Simulation summary

Bi2Sb2Se3 (R-3m) by r²SCAN+D4 → density 7.09 g/cm³, energy above competing phases 5 meV/atom, states at Fermi level 0.06 per eV per atom
FeWCl6 (P-31m) by r²SCAN+U+rVV10 → bulk modulus 16 GPa
stishovite (SiO2) (P42/mnm) by r2SCAN → calculated least direct gap 6.51 eV [experimental value: optical gap 8.75 eV (single crystal, 290 K, optical absorption threshold)]
ThGaAl (P-6m2) by r2SCAN → volume 23 Å³/atom
MgFe2ZnGe2 (P4/nmm) by r2SCAN → formation energy -0.1 eV/atom
Nb15Al3Sn2 (R-3), (2-1-13) surface plane by r2SCAN → surface energy 2.2 J/m2
NaAl(CO3)2 (R-3) by r2SCAN → volume 10 Å³/atom
Ti6Pt2CN (R-3) by r2SCAN → formation energy -1.1 eV/atom
HfZr4C4 (P41) by r2SCAN → volume 14 Å³/atom
LiMnSe2 (Fd-3m) by r2SCAN → shear modulus 28 GPa, Young's modulus 70 GPa
LaScC2 (Pm) by r²SCAN+rVV10 → volume 18 Å³/atom
SrY2NiO5 (P21/c) by r²SCAN+U → density 5.65 g/cm³, energy above competing phases 34 meV/atom
ZrNb2Fe4Co (R3m), compare: mixture by RPBE → volume in RPBE 14.29 Å³ per atom, formation energy in RPBE -0.147 eV per atom, largest moment on an atom in RPBE 1.89 μB
HfNiAs2 (R-3m) by r²SCAN+rVV10 → magnetic moment 0.0 μB/atom
AuSb4P5 (P-1) by r²SCAN+rVV10 → density 5.80 g/cm³, energy above competing phases 72 meV/atom, cohesive energy 3.24 eV/atom, states at Fermi level 0.14 per eV per atom
ScAl3O6 (P21/c) by r2SCAN → density 3.50 g/cm³, energy above competing phases 53 meV/atom, cohesive energy 6.58 eV/atom
Cs2HgS2 (Pbam) by r²SCAN+rVV10 → volume 36 Å³/atom
SrAgNbO4 (P-6c2) by r2SCAN → calculated band gap 2.4 eV
CaGa2Te4 (P-3m1) by r2SCAN → magnetic moment 0.0 μB/atom
Sn2OS3 (P-3) by r²SCAN+rVV10 → magnetic moment 0.0 μB/atom
hexagonal GST225 (P-3m1) by rev-vdW-DF2 → magnetic moment 0.0 μB/atom
MgHf2Ta4N8H2 (P-3m1) by r2SCAN → density 11.59 g/cm³, energy above competing phases 58 meV/atom, cohesive energy 6.55 eV/atom, states at Fermi level 0.02 per eV per atom
La2MoO5 (Pnma) by r2SCAN → volume 16 Å³/atom
Sr3Ta3Ni4 (R-3m) by r2SCAN → density 6.44 g/cm³, energy above competing phases 308 meV/atom, cohesive energy 4.69 eV/atom, states at Fermi level 0.86 per eV per atom